LaFe3Si2 [P6/mmm, no. 191], collinear AFM, moments changing sign from one (0001) plane to the next; GGA-PBE; magnetic moment 0.0 Bohr magnetons per atom
FeRhPtAl [Pmmm, no. 47], pressure: 4.5 GPa; optB88-vdW; magnetic moment 0.9 Bohr magnetons per atom
SbFeO3 [R3m], -1.5% uniaxial strain along [0001]; r²SCAN+rVV10; magnetic moment 0.0 Bohr magnetons per atom
RuIrCo2 [C2/m, no. 12], +1.6% [010] uniaxial strain; GGA-PBE (remark: doubtful); magnetic moment 0.7 Bohr magnetons per atom
Ag2InVF7 [Imma]; r²SCAN; magnetic moment 0.2 Bohr magnetons per atom
Cr3Fe3Ga2C2 [P-4m2, no. 115]; RPBE; magnetic moment 0.7 Bohr magnetons per atom
NiBrI [R3m, no. 160], under biaxial strain of +2% in the (0001) plane; rev-vdW-DF2; magnetic moment 0.0 Bohr magnetons per atom
MnGeO3 [R3c, no. 161], pressure: 7.5 GPa; r²SCAN (remark: not the ground state); magnetic moment 1.0 Bohr magnetons per atom
Ti2NbCo2Al3 [Pmm2, no. 25], -1.2% [100] uniaxial strain; GGA-PBE; magnetic moment 0.1 Bohr magnetons per atom
NaCl-type TmAs; GGA-PBEsol; magnetic moment 0.8 Bohr magnetons per atom
Pb2TiTaO6 [P4/mmm], -0.5% uniaxial strain along [100]; TPSS (remark: doubtful); magnetic moment 0.1 Bohr magnetons per atom
Mn6RuPtO2 [P4/mmm, no. 123]; GGA-PBEsol; magnetic moment 1.9 Bohr magnetons per atom
VNBr [Cmmm, no. 65], pressure: 6 GPa; GGA-PBEsol; magnetic moment 0.2 Bohr magnetons per atom
CoNi5O6 [P-3m1, no. 164], under biaxial strain of +2.4% in the (0001) plane; AM05; magnetic moment 0.1 Bohr magnetons per atom
CsCoGeO4 [Pna21, no. 33]; PBE+U; magnetic moment 0.0 Bohr magnetons per atom
Ba2NiAs2O8 [C2/m, no. 12]; PBE+U; magnetic moment 0.2 Bohr magnetons per atom
CrTaS4, sheet; r²SCAN (remark: not the ground state); magnetic moment 0.5 Bohr magnetons per atom
Li3MnB2O6 [P21/c, no. 14]; PBE+U; magnetic moment 0.0 Bohr magnetons per atom
NiPt [P-6m2, no. 187], +3.6% [0001] uniaxial strain; vdW-DF-C09; magnetic moment 0.5 Bohr magnetons per atom; vs lab value: unstrained Ni0.5Pt0.5 (alloy, Fm-3m): saturation moment per atom = 0.22 μB (average moment per atom)
SmAuSn [P63mc, no. 186]; GGA-PBEsol; magnetic moment 1.9 Bohr magnetons per atom
La2CoAlO6 [P4/mmm, no. 123], ε_biax = +2% in the (100) plane, all other strains zero; GGA-PBE (remark: doubtful: the k-mesh, or the interpolation on it, may be too coarse); magnetic moment 0.0 Bohr magnetons per atom
CoPdGe [P3m1, no. 156]; GGA-PBE; magnetic moment 0.4 Bohr magnetons per atom
Cu6MnO8 [R-3m, no. 166], constrained to the Ni6MnO8 lattice; GGA-PBE (remark: doubtful); magnetic moment 0.2 Bohr magnetons per atom
MnFe2Pd4Pt5 [Pmm2, no. 25], +2% [010] uniaxial strain; GGA-PBE; magnetic moment 1.1 Bohr magnetons per atom